When Li4FeP2 (Immm) is calculated with HSE06, the calculated band-gap energy is 0.00 eV. When chalcopyrite magnesium germanium diphosphide (+3% biaxial strain parallel to (001)) is calculated with GGA-PBEsol, the calculated band-gap energy is 1.02 eV. When unstrained MgGeP2 (sphalerite, F-43m) is measured, the band gap is 2.0 eV. We ran GW (G0W0@PBE) on CuBiO2 (P21/m) (-2.25% biaxial strain in the (001) plane) and found that its calculated band-gap energy is 1.11 eV. We ran SCAN0 on AgGaS2 (AGS) (R-3m) and found that its calculated band-gap energy is 2.68 eV. Experiment gives AgGaS2 (I-42d) a band gap of 2.67 eV (powder, UV-visible diffuse reflectance). We ran HSE06+D3 on C3H12GaN (R3m) and found that its calculated band-gap energy is 6.85 eV. When YGeTaO6 (P312) is calculated with HSE06, the calculated band-gap energy is 5.12 eV. When Nb5MoSn2 (P-4m2) (-2% biaxial strain parallel to (001)) is calculated with GGA-PBEsol, the calculated band-gap energy is 0.00 eV. When Sn3CdS4 (Pm-3m) is calculated with GGA-PBEsol, the calculated band-gap energy is 0.00 eV. When W2SnS6 (P3m1) (-3% biaxial (0001) strain at constant perpendicular cell length) is calculated with rev-vdW-DF2, the calculated band-gap energy is 0.00 eV. We ran GGA-PBEsol on BaAg2SiO3Se (Cmm2) and found that its calculated band-gap energy is 0.25 eV. When Ca2AlBiO6 (Fm-3m) is calculated with GGA-PBEsol, the calculated band-gap energy is 0.65 eV. We ran evGW0@r²SCAN on Ag2CdGeS3Se (Cm) and found that its calculated band-gap energy is 1.37 eV. We ran TASK on K2NaYCl6 (R-3) and found that its calculated band-gap energy is 7.00 eV. When Fe4CoPt3B4 (Amm2) is calculated with SOGGA, the calculated band-gap energy is 0.00 eV. We ran HSE06+D3 on Cu3ScAl2Se6 (C2) and found that its calculated band-gap energy is 2.48 eV. When W2Pb2S5Se3 (P3m1) (0.5 GPa) is calculated with rev-vdW-DF2, the calculated band-gap energy is 0.00 eV.